According to r²SCAN+D3(BJ), triclinic C10H6Br2AuI4N2 in P-1, no. 2 has an atomic volume of 18.2 Å^3/atom. At the GGA-PBEsol level, CaLaAuSSe2 in Cmcm (at 8 GPa) shows an atomic volume of 21.4 Å^3/atom. According to PET-MAD-S 1.6 (machine-learned potential), orthorhombic Nb11W in Immm, no. 71 (pressurized to 20 GPa) has an atomic volume of 15.8 Å^3/atom. At the rVV10 level, triclinic C6H10N22O4 in P-1, no. 2 (pressurized to 1.5 GPa) shows an atomic volume of 9.1 Å^3/atom. Measurements on C6H10N22O4 (P-1) at ambient pressure find a volume of 10.11 Å³/atom (173 K, diffraction). According to GGA-PBEsol, orthorhombic AgCNS in Pnnm has an atomic volume of 19.6 Å^3/atom. Measurements on it find a volume of 20.16 Å³/atom (diffraction). According to GGA-PBEsol, trigonal Ba3As2S8 in P-3m1, no. 164 (+1.5% equibiaxial strain in (0001)) has an atomic volume of 26.4 Å^3/atom. At the PET-OMat-S (machine-learned potential) level, hexagonal H4MnNBr3 in P63, no. 173 (remark: not the ground state) shows an atomic volume of 18.8 Å^3/atom. At the GGA-PBEsol level, rhombohedral Ga in R-3m, no. 166 shows an atomic volume of 22.0 Å^3/atom. In experiments on Ga (Cmcm), the volume is 18.68 Å³/atom (257 K, diffraction). According to MACE-MPA-0 (machine-learned potential), triclinic Li2ZnBr2I2 in P1, no. 1 (-1% strain applied along the [010] axis) has an atomic volume of 32.8 Å^3/atom. At the MACE-MPA-0 (machine-learned potential) level, orthorhombic MoSi3C4 in Fmm2, no. 42 (Aem2 site ordering) shows an atomic volume of 11.3 Å^3/atom. According to PET-OMat-S (machine-learned potential), rhombohedral LaTi2FeO6 in R3, no. 146 has an atomic volume of 11.8 Å^3/atom. At the r²SCAN+rVV10 level, trigonal VSn2Se6 in P-31m, no. 162 (remark: not the ground state; doubtful) shows an atomic volume of 24.4 Å^3/atom.